Simulation summary

Compound  Symmetry  Case  Functional  Remark  Result  experiment
VSnS₂Se₂  #8  substitutional I impurity at the Se site (next to 1 Sn and 2 V), 1 in every 12 substituted  SevenNet-0 (machine-learned potential)  doubtful: it includes the strain energy of another functional's geometry  substitution energy -0.2 eV  -
FrLuSe₂  #166  -  mBEEF  -  harmonic average of the effective mass of holes over crystal directions 0.515 m_e  -
Co₄Ga₃Ge(110) surface  #123  film thickness 4.0 Å  r²SCAN  doubtful  E_vac − EF 4.5 eV  -
SrAg₃Al₂  #191  -  r²SCAN  -  electronic DOS in a window of about ±0.4 eV centered on the Fermi energy 0.446 states/eV per atom  -
HfTa2Si2  P4/mbm  -  AM05  -  electronic DOS in a window of about ±0.4 eV centered on the Fermi energy 0.301 states/eV per atom  -
fluorite-type PtSn₂  -  substitutional Ru impurity at the Sn site, 1 in every 16 substituted  TM  doubtful: it includes the strain energy of another functional's geometry  substitution energy 2.0 eV  -
In₇P₂Sb₅  #8  neutral In on the Sb site (site 4 of 5), supercell size: 42 atoms, reference: pure elements  MS1  doubtful: it includes the strain energy of another functional's geometry  formation energy E_f 1.3 eV  -
MgZn₅SSe₅  #6  neutral Se vacancy (site 2 of 5), 24-atom simulation cell  GGA-PBEsol  -  average outward relaxation of the first-neighbor shell around the defect -0.216 Å; largest atomic shift in the host crystal 0.644 Å  -
Nb₂Pd(100) surface  #69  film thickness 5.4 Å  HSE06  -  calculated E_gap 0.0 eV  -
YAg₇Al₅  #5  neutral Ag on the Al site (site 1 of 3), 26-atom simulation cell  r²SCAN  -  average outward relaxation of the first-neighbor shell around the defect 0.037 Å; largest atomic shift in the host crystal 0.117 Å  -
Ti₃Ge  #139  substitutional Bi impurity at the Ge site, 1 in every 9 substituted  r²SCAN  -  substitution energy 1.4 eV  -
Pb₂Sn₂Se₃Te  #47  neutral Te vacancy, 32-atom simulation cell  HSE06  -  calculated HOMO-LUMO gap 0.000 eV  -
NbMo₄(010) surface  #69  film thickness 6.7 Å  N12  -  E_vac − EF 4.4 eV  -
BaGeAs  #187  -  LDA  without LO-TO splitting  highest Γ-point phonon frequency 179 cm^-1  -
Cr5S8  C2/m  neutral N interstitial, 26-atom cell, Cr-rich  r²SCAN  not the ground state; doubtful: it includes the strain energy of another functional's geometry  formation energy E_f 2.1 eV  -
SnGe₂  #25  neutral Ge vacancy (site 8 of 8), 24-atom simulation cell  LDA  -  electronic DOS in a window of about ±0.4 eV centered on the Fermi energy 0.240 states/eV per atom  -
In₃GaP₄  #115  neutral In vacancy (site 1 of 2), 32-atom simulation cell  GGA-PBEsol  -  calculated max. energy gap near EF 0.606 eV; calculated HOMO-LUMO gap 0.000 eV  In0.75Ga0.25P (P63mc): band gap 1.6 eV (nanostructure, 10 K, photoluminescence assigned to band-to-band emission)
PtTeCl₂  -  freestanding sheet  r2SCAN+D3(BJ)-ATM  -  conduction band minimum below the vacuum level 5.4 eV  -
Ti2CSb  P63/mmc  (10-10) surface, 8.3 Å film  r²SCAN  -  surface energy 2.2 J/m2  -
Ho2O3  P-3m1  -  r²SCAN  not the ground state  mean atomic volume 13 Å3/atom  Ho2O3 (Ia-3): volume 14.80 Å³/atom (diffraction)
TaPt2S5Te  Cm  -  r2SCAN+D3(BJ)  -  electronic DOS in a window of about ±0.4 eV centered on the Fermi energy 0.241 states/eV per atom  -
CsAuC₂(110) surface  #123  film thickness 16.7 Å  r2SCAN+rVV10+SOC  -  surface energy 0.2 J/m2  -
L12 AuCu₃  #221  substitutional vanadium impurity at the Cu site, 1 in every 24 substituted  GGA-PBEsol  -  substitution energy 0.7 eV  -
TiSnS₂Se₂  #8  neutral S on the Ti site, 36-atom simulation cell  r²SCAN  -  average outward relaxation of the first-neighbor shell around the defect 0.026 Å; largest atomic shift in the host crystal 0.240 Å  -
Nb₂CSe₂  #164  freestanding sheet, 2L  LDA (VWN)  -  electronic DOS in a window of about ±0.2 eV centered on the Fermi energy 0.201 states/eV per atom  -
LaNbO₄(010) surface  #13  film thickness 5.7 Å  SevenNet-0 (machine-learned potential)  -  surface energy 0.8 J/m2  -
BN  #187  -  HSE06  -  calculated E_gap 5.7 eV  optical gap 6.04 eV (deep-UV cryogenic micro-photoluminescence of the exciton)
InTe  #166  -  r2SCAN+D4+SOC  doubtful  electron band mass 0.27 m_e  InTe (tetragonal, I4/mcm): electron mass 0.09 m_e
La₃InO₆  #36  substitutional S impurity at the O site (site 4 of 4), 1 in every 24 substituted  HSE06  -  unit-cell parameter a 9.507 Å; cell length b 12.03 Å; lattice parameter c 5.858 Å; avg. dopant–NN distance 2.405 Å; relative change in mean atomic volume 2.397 %  -
WMoSSe₃  #11  freestanding sheet, 2L  rev-vdW-DF2  -  harmonic average of the effective mass of holes over crystal directions 1.186 m_e  -
TiPd3Zn2  P4/mmm  -  GGA-PBEsol  without LO-TO splitting  highest Γ-point phonon frequency 258 cm^-1  -
Sc₂Fe₃Al  #194  -  PET-OMat-S (machine-learned potential)  -  E_form -0.3 eV atom⁻¹  -